Simulation summary

- CoPt<sub>3</sub> in C2/m, No. 12, biaxially strained by +3.6% in the (001) plane: hybrid DFT (HSE06) magnetization M 0.86 Bohr magnetons per atom [lab value: unstrained Co0.25Pt0.75 (Pm-3m): saturation moment per atom 0.7 μB]
- Mo<sub>2</sub>Rh<sub>3</sub>Ag<sub>3</sub> in Amm2, No. 38: MACE-MPA-0 (machine-learned potential) (remark: without LO-TO splitting) maximum zone-center phonon frequency (no LO-TO splitting) 187 cm-1
- ordered Ba<sub>0.5</sub>Sr<sub>0.5</sub>AgP in P-3m1, No. 164: CAM-B3LYP theoretical minimum direct band gap 3.432 eV
- HfZrGe2O8 in I-4m2, +1.5% biaxial strain in the (100) plane: DFT-PBEsol V/N 11.9 Å^3/atom
- Ta<sub>2</sub>CSe<sub>2</sub> in R-3m, No. 166: rVV10 V/N 17.9 Å^3/atom
- Ga<sub>3</sub>B<sub>4</sub>P<sub>7</sub> in I-4m2, No. 119, pressurized to 3 GPa: DFT-PBEsol V/N 14.5 Å^3/atom
- ZnPbP2 in I-42d: PET-OMat-S+D3(BJ) (machine-learned potential) V/N 23.6 Å^3/atom
- TiGeO4 in I-4m2, 1 + 1 superlattice: DFT (r2SCAN) κ<sub>lat</sub> ⊥ c at room temperature 25.36 W/m-K
- B<sub>3</sub>N<sub>2</sub>P in I-4m2, No. 119, pressurized to 9 GPa: DFT (LDA) V/N 7.3 Å^3/atom
- CsBeAs in P6<sub>3</sub>/mmc, No. 194: DFT-PBEsol (remark: doubtful) mean electronic dielectric constant ε<sub>∞</sub> 8.390, zero-frequency electronic refractive index (directional average) 2.897
- Ag<sub>2</sub>CdSiSTe<sub>3</sub> in Cm, No. 8: DFT-PBEsol Debye temperature derived from elastic moduli 180.4 K
- LiScRhAs in F-43m, No. 216: MS2 hole effective mass m<sub>h</sub>* harmonically averaged over directions 0.290 mₑ
- Ba<sub>2</sub>PbSiSe<sub>6</sub> in C2, No. 5: DFT (r2SCAN) formation energy from the elements -1.16 eV/atom
- BaAl<sub>3</sub>Si in I4mm, No. 107, using the BaGa<sub>3</sub>Si cell parameters: PBEsol+SOC theoretical bandgap energy 0.00 eV
- indium monotelluride in Cm, No. 8: r²SCAN+D3(BJ) lattice parameter a 7.481 Å, b lattice parameter 4.319 Å, cell length c 9.241 Å, crystallographic density D<sub>x</sub> 5.601 g/cm3, average nearest-neighbour interatomic distance 2.813 Å, average distance d<sub>avg</sub> from Te to the 3 nearest atoms 2.846 Å [lab value: InTe (I4/mcm): density 6.29 g/cm³ (298 K)]
- Rb<sub>2</sub>PdOSe in Imm2, No. 44, +5.4% shear, axes [010] and [001]: hybrid DFT (HSE06) theoretical bandgap energy 2.23 eV